Simulation summary

[r²SCAN] Ba2Hg (I4/mmm, tetragonal): enthalpy of formation = -0.44 eV per atom
[PBEsol] Ni3AuSn2 (P6/mmm): lowest zone-center optical phonon frequency (negative if imaginary) = 34.68 1/cm, phonon resistivity ρ_ph perpendicular to c at room temperature = 15.43 μΩ-cm, ρ_c (phonon-limited, 300 K) = 6.067 μΩ-cm, total EPC strength λ = 0.165, electronic mean free path ℓ at room temperature = 15.76 nm
[MACE-MPA-0 (machine-learned potential)] Mg3Zn2O5 (C2/m), -0.75% biaxial strain in the (010) plane: lowest zone-center optical phonon frequency (negative if imaginary) = 130.4 1/cm
[r²SCAN] SrGa4O7 (C2/c): volume = 14.2 Å³/atom [experimental value: volume 14.11 Å³/atom (diffraction)]